Computed values

r2SCAN predicts that Ag5Cu2Au (No. 25) has a volume per atom of 15.9 Å³/atom.
EAM (force field) gives MoPt2 (Immm) a volume per atom of 15.4 Å³/atom. Experiment gives MoPt2 (Immm) a volume of 14.77 Å³/atom (diffraction).
MS0 predicts that TiAuAl (No. 216) has a volume per atom of 18.5 Å³/atom.
PBEsol predicts that ScPb2BiO6 (No. 14) has a volume per atom of 13.9 Å³/atom.
PET-OMAD-S (machine-learned potential) predicts that NbRu5Al4 (No. 123) has a volume per atom of 13.7 Å³/atom.
HSE06 predicts that Ti4Ni3Ag5Al4 (No. 215) has a volume per atom of 15.0 Å³/atom.
r2SCAN predicts that Nb3MoAl2C2 (No. 156) has a volume per atom of 14.2 Å³/atom.
r2SCAN gives LaYAu2Ge2 (No. 44) a volume per atom of 22.7 Å³/atom.